According to HSE, Tl3In2Cl2Br3 (Cm) has a calculated Eg of 2.4 eV. According to r²SCAN, monoclinic Cu2SiS3 (Cc) (+2.4% uniaxial strain along [001]) has a calculated minimum direct band gap of 1.399 eV. Measurements on unstrained Cu2SiS3 (Cc) find a band gap of 2.56 eV (powder). At the r²SCAN level, NaK2Br3 (I4/mmm) shows a theoretical density of 2.849 g/cm3, a mean nearest-neighbour (NN) spacing of 3.110 Å, a cell parameter a of 4.561 Å, a c-axis lattice parameter of 19.11 Å and a ⟨d⟩ from the Br site to its 6 NNs of 3.213 Å. According to HSEsol+SOC, AgPt (P4/mmm) (m/n superlattice, m = 3, n = 3) has a V/N of 16 Å³/atom. At the r²SCAN level, HgZnSeTe (Cc) shows an electron effective mass m* of 0.04 m₀. According to r²SCAN, NbW4Mo (C2/m) (under uniaxial strain of +3% in the [010] direction) has a V/N of 16 Å³/atom. According to HSE, AgIn2AsSe2 (I-4m2) has a calculated minimum direct band gap of 0.571 eV. At the SevenNet-0 (machine-learned potential) level, Cu2CdGeSTe3 (Cm) shows a V/N of 27 Å³/atom. According to SevenNet-l3i5 (machine-learned potential), In2Sc2Zr (I4/mmm) (remark: doubtful: the cell is unstable against strain in DFT) has a Hill-averaged shear modulus GH of 8.26 GPa, an aggregate Young's modulus Y (VRH) of 23.64 GPa, an elastic constant C11 of 82.28 GPa, an elastic constant C12 of 37.72 GPa, an elastic constant C13 of 45.21 GPa and an elastic constant C33 of 97.20 GPa. According to TASK, SnSi2P3 (P1) has a calculated Eg of 0.8 eV. At the r²SCAN level, Na2TaBiO6 (R3) shows a lowest ω_opt(Γ) (< 0 if imaginary) of 61.48 cm-1, an average high-frequency dielectric constant of 5.095, a polarization-averaged long-wavelength refractive index of 2.257 and a birefringence (ne − no) of 0.027. According to HSE, Sn2Sb2Te5 (P-3m1) has a calculated minimum direct band gap of 0.503 eV. According to MACE-MPA-0 (machine-learned potential), MgHg5ZnTe7 (R3m) has a bulk modulus of 36 GPa. According to r²SCAN, Ti2O (Cmcm) has an enthalpy of formation of -1.9 eV atom⁻¹. According to GGA-PBEsol, VPdGeSi (Pmn21) has a DOS within ~0.2 eV of EF of 0.744 states/eV per atom, a Hill-averaged shear modulus GH of 58.98 GPa, an aggregate Young's modulus Y (VRH) of 157.6 GPa, a Poisson's ratio (Voigt–Reuss–Hill average) of 0.336, a longitudinal wave velocity of the polycrystalline aggregate of 5.672 km s⁻¹ and a transverse wave speed cT in a polycrystalline solid of 2.818 km s⁻¹. At the PET-OMAD-S (machine-learned potential) level, ZrAuAl (P63/mmc) shows a bulk modulus of 122 GPa. According to GGA-PBEsol, Au3SbSe4 (I-42m) has an elastic constant C33 of 72.66 GPa, an elastic constant C44 of 17.30 GPa, a highest zone-center phonon frequency of the computed cell of 177.7 cm-1, a Poisson's ratio (Voigt–Reuss–Hill average) of 0.422, a longitudinal wave velocity of the polycrystalline aggregate of 3.187 km s⁻¹ and a transverse wave speed cT in a polycrystalline solid of 1.169 km s⁻¹. At the GFN1-xTB (tight binding) level, Sn3Si7 (I-4m2) (on the lattice of Ge3Si7) shows a lowest ω_opt(Γ) (< 0 if imaginary) of -55.39 cm-1. According to r²SCAN, AlHfPtPd (F-43m) has an enthalpy of formation of -1.0 eV atom⁻¹. At the r²SCAN+SOC level, Ba3SrCa2F6 (C2/m) shows an E_mix (ref. BaCaF2 and BaSrF2, both R-3m) of 1.923 meV atom⁻¹. At the AM05 level, InAl4P3Sb2 (R3m) (remark: doubtful: it includes the strain energy of another functional's geometry) shows an enthalpy of formation of -0.2 eV atom⁻¹. At the r²SCAN+rVV10 level, Y2Co2In (Immm) shows a DOS within ~0.2 eV of EF of 0.743 states/eV per atom, a spin polarization near the Fermi level of -43.44 % and a highest spin magnetic moment among all atomic sites of 1.589 μB. At the GGA-PBEsol level, Cs2RbWO3F3 (R3) shows a mean nearest-neighbour (NN) spacing of 2.229 Å, an average distance d_avg from Rb to the 6 nearest atoms of 2.721 Å and an average distance d_avg from Cs to the 6 nearest atoms of 3.171 Å. At the HISS level, AuCuGa2Te3Se (Cm) shows an electron effective mass m* of 0.08 m₀.